DFT results

In the lab, BaZr0.5Sn0.5O3 (alloy, Pm-3m) shows a band gap of 4.2 eV (UV-vis diffuse reflectance at room temperature). When Ba2ZrSnO6 in P4/mmm, #123 is calculated with HSE06@PBE, the calculated band gap is 4.0 eV.
We ran PBE+U on Ti2TaNbO8 in C2/m, #12 and found that its magnetic moment is 0.1 μB/atom.
We ran rigid-ion Morse (force field) on cubic perovskite SrSnO3 and found that its longitudinal speed of sound in a polycrystal is 6.670 km/s, its transverse speed of sound in a polycrystal is 3.849 km/s and its elastic Debye temperature is 534.8 K.
We ran MACE-MPA-0 (machine-learned potential) on MnTiAsBi in P3m1, #156 and found that its formation energy is -0.3 eV/atom.
When Nd3Tl in Pm-3m, #221 is calculated with r2SCAN meta-GGA, the density of states within about 0.2 eV of the Fermi level is 2.019 states/eV per atom, the mean Fermi velocity is 1.425 10⁵ m/s, the spin polarisation near the Fermi level is 68.34 % and the largest spin moment on one atom is 3.649 μB.
When InP (F-43m) is measured, the band gap is 1.42 eV (Varshni fit to 0 K). When InP is calculated with DFT-LDA, the calculated smallest direct gap is 0.593 eV.
When a 2D sheet of ScSbSe2Te is calculated with MS2 (remark: doubtful), the ionization potential is 4.7 eV.
When La2Fe2In in P4/mbm, #127 is calculated with DFT (PBE), the volume is 23 Å³/atom.
In experiments on NaMgAs (P4/nmm), the volume is 23.18 Å³/atom (diffraction). When NaMgAs in P4/nmm, #129 is calculated with DFT (PBEsol), the volume is 23 Å³/atom.
We ran GFN1-xTB (tight binding) on 3R-MoSSe (at 3 GPa) (remark: doubtful: it relaxed to a cell whose proportions differ from the given one's by over 8%) and found that its volume is 18 Å³/atom.
When CoSnN2 in P3m1 is calculated with BLYP, the formation energy is 0.5 eV/atom.
When Zn2SSe in P3m1, #156 is calculated with r2SCAN meta-GGA, the lattice constant a is 3.906 Å, the lattice constant c is 19.18 Å, the density is 4.752 g/cm³, the mean distance to the nearest neighbour is 2.370 Å and the shortest distance from Zn to another atom is 2.329 Å.
When alpha-LiGaO2 in R-3m (-0.5% uniaxial strain along [0001]) is calculated with DFT (PBEsol) (remark: without LO-TO splitting), the highest zone-center phonon is 567 cm-1.
When GaAl3AsSb3 in Cm, #8 (+2% (100) biaxial strain, out-of-plane dimension fixed) is calculated with PBE+D3(BJ) (remark: doubtful: the gap is so narrow that the bands may be inverted), the electron effective mass is 0.04 m_e.
We ran DFT (PBEsol) on CrFeCo6Si8 in R3, #146 and found that its formation energy is -0.6 eV/atom.
When ScCo6Sn4Ge2 in P6/mmm, #191 is calculated with DFT (PBE), the lattice constant a is 5.223 Å and the lattice constant c is 8.302 Å.